First-principles data

Q: What does r²SCAN+rVV10 give for As substituting for N (next to 1 Ge and 3 Si) in ZrGe2Si3N8 (space group Imm2) (1 in 16)?
A: The theoretical largest energy gap near the Fermi level is 0.583 eV and the theoretical E$_{LUMO}$ − E$_{HOMO}$ is 0.583 eV.

Task: estimate the r2SCAN result for a neutral At vacancy (next to 3 K and 3 Rb) in Rb2KAt3 (space group P-3m1) (24-atom cell) (remark: doubtful: the moment doesn't fit the electron count, so bands are partly filled on this k-mesh).
Answer: theoretical largest energy gap near the Fermi level 2.940 eV and theoretical E$_{LUMO}$ − E$_{HOMO}$ 0.000 eV

Q: What does r2SCAN give for Br substituting for P in chalcopyrite ZnSnP2 (space group I-42d) (25% Br)?
A: The theoretical largest energy gap near the Fermi level is 0.223 eV and the theoretical E$_{LUMO}$ − E$_{HOMO}$ is 0.223 eV.
In the lab, undoped ZnSnP2 (chalcopyrite, I-42d) shows a band gap of 1.45 eV.

Task: estimate the HSE06 result for erbium incorporated on the tungsten sublattice in monoclinic magnesium tungstate (site fraction 1/4) (remark: doubtful).
Answer: theoretical largest energy gap near the Fermi level 2.733 eV
When undoped MgWO4 (wolframite, P2/c) is measured, the band gap is 4.06 eV (direct, optical absorption).

Task: estimate the HSE03 result for the neutral tellurium vacancy (site 3 of 5) in CdHg$_{5}$STe$_{5}$ (space group Cm, monoclinic) (36-atom simulation cell).
Answer: theoretical largest energy gap near the Fermi level 0.408 eV and theoretical E$_{LUMO}$ − E$_{HOMO}$ 0.408 eV

Task: estimate the DD-PBE0 result for Sc$_{3}$Cd$_{2}$InO$_{8}$ (space group Cm, monoclinic).
Answer: theoretical largest energy gap near the Fermi level 3.767 eV and theoretical E$_{LUMO}$ − E$_{HOMO}$ 3.767 eV

Task: estimate the r2SCAN result for MgLa$_{2}$TiO$_{6}$ (space group P2$_{1}$/c, monoclinic).
Answer: theoretical largest energy gap near the Fermi level 3.684 eV and theoretical E$_{LUMO}$ − E$_{HOMO}$ 3.684 eV

Task: estimate the HSE06 result for K$_{2}$TeI$_{4}$ (space group I4/mmm, tetragonal).
Answer: theoretical largest energy gap near the Fermi level 2.402 eV and theoretical E$_{LUMO}$ − E$_{HOMO}$ 2.402 eV

Q: What does GW (G0W0 from r²SCAN) give for platinum incorporated on the lithium sublattice in LiSr$_{3}$NbO$_{6}$ (space group R-3c, rhombohedral) (site fraction 1/4)?
A: The theoretical largest energy gap near the Fermi level is 2.758 eV and the theoretical E$_{LUMO}$ − E$_{HOMO}$ is 2.758 eV.

Q: What does vdW-DF2 give for wolframite-type nickel molybdate (remark: not the ground state)?
A: The theoretical largest energy gap near the Fermi level is 0.487 eV and the theoretical E$_{LUMO}$ − E$_{HOMO}$ is 0.487 eV.
In the lab, NiMoO4 (P2/c) shows a band gap of 1.7 eV (polycrystal, 295 K, optical reflectance edge).

Task: estimate the HSE06 result for MnN$_{4}$H$_{8}$Cl$_{2}$ (bis(hydrazine)manganese(II) chloride) (space group C2/m, monoclinic).
Answer: theoretical largest energy gap near the Fermi level 4.858 eV, theoretical E$_{LUMO}$ − E$_{HOMO}$ 4.858 eV and highest spin moment of any atom 4.505 μB

Task: estimate the HSE06 result for scandium incorporated on the strontium sublattice in Sr$_{2}$OsO$_{6}$ (space group P-3, trigonal) (site fraction 1/6).
Answer: theoretical largest energy gap near the Fermi level 1.461 eV, theoretical E$_{LUMO}$ − E$_{HOMO}$ 0.000 eV, total spin moment m$_{s}$ of the cell 1 μB and highest spin moment of any atom 0.270 μB